VCo3 (Pm-3m): theory against experiment

Lattice constant a. Experiment gives 3.562 Å (polycrystal, X-ray diffraction) and 3.564 Å (polycrystal, X-ray diffraction). Calculations give 3.476 Å with r2SCAN and 3.466 Å with PBEsol.